First-principles data

orthorhombic B2 Co1 Fe1 in Amm2 | DFT-PBE | net magnetic moment μ 0.20 μB per atom
ScIn2N3 in Cmc21 | DFT-PBE | mean atomic volume 15.5 Å^3/atom
CsCl in Cmmm, neutral Cs vacancy, under -3% of biaxial strain in the (110) plane, 32-atom cell, Cl-rich | SevenNet-l3i5 (machine-learned potential) (remark: doubtful: it relaxed to a cell whose proportions differ from the given one's by over 8%) | ΔEf -0.84 eV
rhombohedral Ge1 O3 Si1 in R-3, 2D sheet, 2L | DFT (LDA) | orientationally averaged effective hole mass (harmonic average) 0.983 m₀
tetragonal BiOCl in P4/nmm | PBE+D4 | mean atomic volume 18.6 Å^3/atom [measured: volume 18.49 Å³/atom (293 K, diffraction)]
zincblende cadmium oxide(110), 10.9 Å slab | PBE+D3(BJ) | electron affinity 5.20 eV
Ga2AlPAs2 in Imm2 | PBEsol+D3 (remark: doubtful) | electron effective mass m* 0.34 m₀
half-Heusler yttrium platinum antimonide, neutral platinum vacancy defect (VPt), 24-atom host supercell, chemical potentials taken from the elemental phases | DFT-PBEsol | ΔEf 1.64 eV
Sr2OS in R-3m, (11-20) surface, 5.9 Å film | SevenNet-0 (machine-learned potential) | surface energy 0.77 J/m²
TaAg4W3 in Im-3m | DFT-PBE | mean atomic volume 16.9 Å^3/atom
B2 ZrRu in Pm-3m, (110) surface, 13.7 Å film | DFT-PBE | mean density of states in a window of roughly ±0.2 eV centred on EF 0.601 states/eV per atom
hexagonal Mn3 Sn1(0001) in P63/mmc, 6.5 Å slab | DFT-PBE (remark: doubtful) | mean density of states in a window of roughly ±0.2 eV centred on EF 1.141 states/eV per atom
tetragonal C1 Fe4 Sn1 Ti2 in P4/mmm | RPBE (remark: doubtful: it includes the strain energy of another functional's geometry) | enthalpy of mixing ΔH_mix from the Fm-3m end members TiFe2Sn and TiFe2C 130.9 meV atom⁻¹
tetragonal Ag1 Cu1 In4 in I422, neutral copper vacancy defect (VCu), 24-atom host supercell, chemical potentials taken from the elemental phases | DFT-PBEsol | ΔEf 0.32 eV
triclinic C1 N5 Ti6 in P-1, neutral nitrogen vacancy defect (VN) (site 3 of 3), 24-atom host supercell, chemical potentials taken from the elemental phases | PET-OMat-S (machine-learned potential) | ΔEf 2.74 eV
hexagonal Mo1 S4 Ta1 in P-6m2, chlorine atom occupying a sulfur lattice site (ClS) (next to 3 Ta), 1 in every 16 substituted | DFT (r2SCAN) | mean density of states in a window of roughly ±0.4 eV centred on EF 0.237 states/eV per atom